First-principles data

magnesium vanadium oxide (Mg<sub>3</sub>V<sub>2</sub>O<sub>8</sub>) (Cmce, no. 64), Hf-for-vanadium substitution, substituted fraction x = 1/4 by DFT-PBEsol => net spin moment of the cell 1 μB, largest spin moment on one atom 0.269 μB
La3Y3ScSe8 (R-3m), neutral Se vacancy (5-fold site), 30-atom cell, from the pure elements by r2SCAN+SOC (remark: doubtful: it includes the strain energy of another functional's geometry) => formation energy 4.77 eV
tetragonal ZnV<sub>2</sub>O<sub>4</sub>, Ru-for-vanadium substitution, substituted fraction x = 1/8 by PBEsol+DMFT => largest lasting moment of a d shell in the paramagnet 1.847 μB, largest instantaneous moment of a d shell 2.114 μB
Fr-Zn-Bi compound FrZnBi (P-6m2, no. 187) by DFT-PBEsol => theoretical band gap 0.00 eV
Ca-Pt-In compound Ca<sub>2</sub>Pt<sub>2</sub>In (C2/c, no. 15), (100) slab, 4.8 Å slab by DFT-HSE06 => work function 3.01 eV
CsCl-type YbPd, neutral vacant Yb site, 32-atom supercell by DFT-r2SCAN (remark: doubtful: the average over energy may be far from the value at the Fermi level itself, and can even change the other way) => density of states within about 0.4 eV of the Fermi level 8.247 states/eV per atom
Bi2 Ge1 Se5 Sn1 (Cm, no. 8), (010) slab, 5.8 Å slab by rSCAN => theoretical band gap 1.51 eV
Cu1 O1 P1 Th1 (P4/nmm, no. 129), (100) slab, 3.9 Å slab by BEEF-vdW => ionization energy 4.14 eV
D024 TiPd<sub>3</sub> (P6<sub>3</sub>/mmc, no. 194), As-for-Ti substitution (site 2 of 2), As doping level: 8.33% by DFT-HSE06 (remark: doubtful: the average over energy may be far from the value at the Fermi level itself, and can even change the other way) => density of states within about 0.4 eV of the Fermi level 0.252 states/eV per atom
delafossite PdCoO<sub>2</sub> (R-3m, no. 166) by DFT (LDA) => density of states within about 0.4 eV of the Fermi level 0.377 states/eV per atom
cobalt gold sulfide (Co<sub>2</sub>AuS<sub>4</sub>) (I4<sub>1</sub>/amd, no. 141), Mn-for-Au substitution, substituted fraction x = 1/4 by r2SCAN+rVV10 => density of states within about 0.4 eV of the Fermi level 0.365 states/eV per atom, spin polarisation near the Fermi level 13.51 %, net spin moment of the cell 3.993 μB, largest spin moment on one atom 3.909 μB
Co-Pd compound CoPd (R-3m, no. 166) by DFT-r2SCAN => density of states within about 0.2 eV of the Fermi level 0.869 states/eV per atom, mean Fermi velocity 3.765 10⁵ m/s, spin polarisation near the Fermi level -64.54 %, largest spin moment on one atom 1.994 μB; vs measured: Co0.5Pd0.5 (alloy, Fm-3m): ordered moment 1.97 μB (for Co, magnetic diffuse neutron scattering)